First-principles data

vdW-DF2 run on LaY₃Hf₄O₁₄ (lanthanum yttrium hafnium oxide) [#166], (0001) biaxial strain, ε = -1% finished: me* = 0.69 m_e
r2SCAN run on Fe-Ga compound FeGa₂ [#123] (remark: not the ground state; doubtful) finished: average volume per atom = 14.7 Å³ per atom
LDA run on Nb-Ga compound Nb₈Ga [#139] finished: N(E) within ~0.2 eV of EF = 1.017 states/eV per atom
HSE06 run on niobium(II) oxide [#129] finished: N(E) within ~0.2 eV of EF = 0.501 states/eV per atom, average vF = 5.122 10⁵ m/s
HSE06+D3 run on C6I6 [P21/c], -0.75% biaxial strain in the (001) plane finished: length of lattice vector a = 8.857 Å, length of lattice vector b = 4.464 Å, c lattice constant = 18.04 Å, ρ_calc = 4.316 g/cm³, mean distance to the closest neighbouring atom = 1.746 Å, minimum first-shell distance around I = 2.087 Å [experimental value: C6I6 (P21/c): a = 8.87, b = 4.29 Å (on the paper's own axes)]
MS-PBEl run on BaCa₃S₄ (barium calcium sulfide) [#65] finished: formation energy from the elements = -2.16 eV atom⁻¹
PBEsol run on LuGaF₆ (lutetium gallium fluoride) [#148] finished: Hill shear modulus = 23.56 GPa, modulus of elasticity (Hill average) = 41.61 GPa, elastic stiffness constant C11 = 40.09 GPa, elastic stiffness constant C12 = -24.80 GPa, elastic stiffness constant C13 = 10.10 GPa
rev-vdW-DF2 run on tin monophosphide [#166] finished: bulk elastic modulus = 37 GPa